compound, symmetry, observed, method, result
Lu2ScAu2, #127, -, r²SCAN, calculated density 11.49 g/cc; signed distance to the hull of all other phases (positive above) 73 meV atom⁻¹; atomisation energy per atom 4.65 eV atom⁻¹
double perovskite Ba2MnReO6, -, saturation moment per atom = 0.391 μB, r2SCAN+U, largest site-resolved magnetic moment 4.20 μB; μ0M 0.34 T; Fermi-level spin polarization magnitude 100 %; E(lowest non-FM order) − E(FM) 74 meV per magnetic atom
elpasolite cesium sodium yttrium chloride, -, volume = 30.97 Å³/atom (diffraction), HSE, average volume per atom 31.9 Å³ per atom
K4Fe13O21, #12, -, r2SCAN+U, formation energy from the elements -1.70 eV atom⁻¹
EuMg2FeH8, #164, -, HSE, computed minimum direct energy gap 2.06 eV
PbTh(BO3)2, #148, -, r²SCAN, formation energy from the elements -2.78 eV atom⁻¹
ScCu4B, #160, -, r²SCAN, calculated density 7.26 g/cc; signed distance to the hull of all other phases (positive above) 236 meV atom⁻¹; atomisation energy per atom 4.37 eV atom⁻¹; DOS at the Fermi level 0.09 per eV per atom
Ba3MgRe2O9, #164, -, r²SCAN, computed minimum direct energy gap 0.14 eV
Y6Ni8Zn15, Fm-3m, -, r²SCAN, calculated density 7.20 g/cc; signed distance to the hull of all other phases (positive above) 47 meV atom⁻¹; atomisation energy per atom 3.27 eV atom⁻¹; DOS at the Fermi level 0.47 per eV per atom
antiperovskite Sr3PbN, -, -, GGA-PBE, net spin moment 0.00 Bohr magnetons per atom
YCoSi2, Cmcm, -, GGA-PBEsol, average volume per atom 15.6 Å³ per atom
Tl5Br13, F23, -, HSE, computed minimum direct energy gap 2.09 eV
RbSc2F7, #65, -, r2SCAN+rVV10, shear elastic modulus 44 GPa; modulus of elasticity in tension 113 GPa
Li2TcO3, #12, -, r²SCAN, largest site-resolved magnetic moment 1.21 μB; μ0M 0.00 T; E(lowest non-FM order) − E(FM) -374 meV per magnetic atom
NaMn2SbSe, #99, -, r²SCAN, formation energy from the elements -0.68 eV atom⁻¹
NaNiMn2O6, #12, -, r2SCAN+U, average volume per atom 11.9 Å³ per atom
ordered Br0.5Cl3.5O, #1, -, rev-vdW-DF2, net spin moment 0.00 Bohr magnetons per atom
LaCrSe3, #62, -, GGA-PBE, calculated density 6.27 g/cc; signed distance to the hull of all other phases (positive above) -8 meV atom⁻¹; atomisation energy per atom 4.53 eV atom⁻¹
Ir2MnAl, #63, -, r²SCAN, formation energy from the elements -0.75 eV atom⁻¹
CdAl3P3Se, #156, -, a fit to the RPA's screening (on r2SCAN's bands), screening wave vector 1.21 Å⁻¹
BaSb2O4, #56, -, r2SCAN+rVV10, formation energy from the elements -1.96 eV atom⁻¹
bismuth selenoiodide (BiSeI), #156, "BiSeI (Pnma): formation enthalpy = -103 kJ/mol, or -0.355 eV per atom (at 298 K, by electromotive force measurements)", HSE06+D3, formation energy from the elements -0.45 eV atom⁻¹
KAgNiF6, #216, -, r²SCAN, average volume per atom 13.3 Å³ per atom
EuIr5P3, #63, -, GGA-PBE, calculated density 13.60 g/cc; signed distance to the hull of all other phases (positive above) 92 meV atom⁻¹; atomisation energy per atom 6.03 eV atom⁻¹; DOS at the Fermi level 0.60 per eV per atom